Calculated properties

Ti6SiC2 (P-6) was studied in LDA, where its density of states within about 0.2 eV of the Fermi level equals 0.546 states/eV per atom. TiMoCo6 (P-6m2) (pressurized to 4 GPa) was studied in LAK, where its density of states within about 0.2 eV of the Fermi level equals 0.709 states/eV per atom. YTaO4 (P2/c) (on the lattice of TiTaO4) was studied in HSE, where its computed smallest direct gap equals 5.827 eV. Experiment gives unstrained YTaO4 (C2/c) an optical gap of 5.0 eV (single crystal, absorption edge from Tauc plots of polarized transmittance). anti-K2NiF4-type Ca4As2O (+1.5% (100) biaxial strain) was studied in r²SCAN, where its hole mass (harmonic mean over directions) equals 0.360 m_e, its energy relative to the unstrained cell equals 4.359 meV/atom and its mean in-plane stress, positive in tension equals 2.088 GPa. Within r2SCAN+D3(BJ), KOsOBr4 (C2/m) (ε = -2.4% along [001], all other strain components zero) is found to have a mean distance to the nearest neighbour of 2.424 Å, a shortest distance from Br to its first shell of neighbours of 2.495 Å and a longest distance from Br to its first shell of neighbours of 2.522 Å. Rb2O (I4_1/amd) was studied in GAM, where its volume equals 30.2 Å³/atom. In the lab, Rb2O (Fm-3m) shows a volume of 25.52 Å³/atom (diffraction). C2H12F6N2Si (C2/c) was studied in r2SCAN+rVV10, where its computed smallest direct gap equals 7.779 eV. Within r²SCAN, Co3Ti2S2 (R-3m) (cell parameters taken from Co3Sn2S2) is found to have a density of states within about 0.2 eV of the Fermi level of 0.389 states/eV per atom, a spin polarisation near the Fermi level of 73.10 % and a largest spin moment on one atom of 0.792 μB. Zr2PtS6 (C2/m) (pressurized to 6 GPa) was studied in HSE06+D3(BJ), where its mean electron effective mass equals 0.65 m_e. Cu2CrGeSe4 (Pmn2_1) was studied in GGA-PBEsol, where its net magnetic moment equals 0.50 μB/atom. L21 MnCo2Si (+1.2% (001) biaxial strain) was studied in TM, where its density of states within about 0.2 eV of the Fermi level equals 0.316 states/eV per atom, its mean Fermi velocity equals 4.959 10⁵ m/s, its spin polarisation near the Fermi level equals 99.99 %, its largest spin moment on one atom equals 2.980 μB, its energy relative to the unstrained cell equals 3.279 meV/atom and its mean in-plane stress, positive in tension equals 4.251 GPa. Experiment gives unstrained MnCo2Si (Heusler, Fm-3m) an ordered moment of 3.57 μB (for Mn). Cs2RhBr5 (P4/mmm) (cell parameters taken from Cs2RhCl5) was studied in r²SCAN, where its computed band gap equals 0.00 eV. Within GGA-PBEsol, CsKUBr6 (F-43m) is found to have a lattice constant a of 10.88 Å, a density of 4.585 g/cm³, a mean distance to the nearest neighbour of 2.990 Å, a shortest distance from K to its first shell of neighbours of 3.847 Å and a longest distance from K to its first shell of neighbours of 3.847 Å. Within MACE-MPA-0 (machine-learned potential), PtAgCuAl (Pmmm) is found to have a volume of 14.6 Å³/atom. AcInOSe2 (P4/nmm) was studied in HSE, where its mean electron effective mass equals 0.83 m_e. Within PET-OMAD-S+D3(BJ) (machine-learned potential), C8H12N4 (P-1) (pressurized to 0.5 GPa) (remark: without LO-TO splitting) is found to have a highest zone-center phonon frequency of 3073 cm-1. Within r2SCANh, BiHBrI (P3m1) is found to have a computed band gap of 1.40 eV. WIr2Ga (P4/mmm) was studied in GGA-PBEsol, where its formation energy equals -0.39 eV/atom. Fe4Ti3Si (Im-3m) (pressurized to 5 GPa) was studied in r²SCAN, where its density of states within about 0.2 eV of the Fermi level equals 0.103 states/eV per atom. Cs3NbO2S2 (Imm2) was studied in DSH, where its computed smallest direct gap equals 5.543 eV. Within HSE, In3Ga5Sb5As3 (Pmm2) (+0.5% biaxial strain in the (100) plane) is found to have a computed band gap of 0.24 eV. Within SevenNet-0 (machine-learned potential), Ir5NiCu4 (P3m1) is found to have an elastic constant C44 of 50.02 GPa, a Poisson's ratio (Hill average) of 0.381, a longitudinal speed of sound in a polycrystal of 4.371 km/s, a transverse speed of sound in a polycrystal of 1.915 km/s and an elastic Debye temperature of 271.2 K. YNi7Al4 (Pm) was studied in HSE, where its formation energy equals -0.50 eV/atom. Nb6AlGa (Pm-3) was studied in GGA-PBEsol, where its density of states within about 0.2 eV of the Fermi level equals 1.391 states/eV per atom. In2Ga2PSb3 (P3m1) ((0001) in-plane biaxial strain of -2.4%, no out-of-plane cell relaxation) was studied in SevenNet-0 (machine-learned potential), where its energy relative to the unstrained cell equals 9.564 meV/atom and its mean in-plane stress, positive in tension equals -2.208 GPa. Within WC, Cu2Se (Pn-3m) is found to have an elastic constant C11 of 63.66 GPa, an elastic constant C12 of 63.81 GPa and an elastic constant C44 of -2.33 GPa. Within r²SCAN, Ti5Mg4 (I4/mmm) (remark: doubtful: it includes the strain energy of another functional's geometry) is found to have a formation energy of 0.15 eV/atom. Within r²SCAN, Pb2GeO4 (Pnma) is found to have a density of 7.994 g/cm³, a mean distance to the nearest neighbour of 1.913 Å, a lattice constant a of 7.529 Å, a lattice constant b of 5.701 Å, a lattice constant c of 10.67 Å and a mean distance from the Ge site to its 4 nearest neighbours of 1.763 Å. Cd6S2SeTe3 (P3m1) (under uniaxial strain of -1% in the [0001] direction) was studied in r²SCAN, where its energy relative to the unstrained cell equals 0.642 meV/atom and its uniaxial stress, positive in tension equals -0.575 GPa. Ru3Ga2B2 (Cmmm) (under uniaxial strain of +1.2% in the [001] direction) was studied in GGA-PBEsol, where its density of states within about 0.2 eV of the Fermi level equals 0.487 states/eV per atom, its energy relative to the unstrained cell equals 1.676 meV/atom and its uniaxial stress, positive in tension equals 3.365 GPa. epsilon-Mn (10 GPa, hcp starting geometry) was studied in MEAM (force field), where its volume equals 11.7 Å³/atom. In the lab, Mn (I-43m) at ambient pressure shows a volume of 12.20 Å³/atom (diffraction). Ni6AlTe2 (I4mm) was studied in HSE (remark: doubtful: the average over energy may be far from the value at the Fermi level itself, and can even change the other way), where its density of states within about 0.2 eV of the Fermi level equals 0.284 states/eV per atom.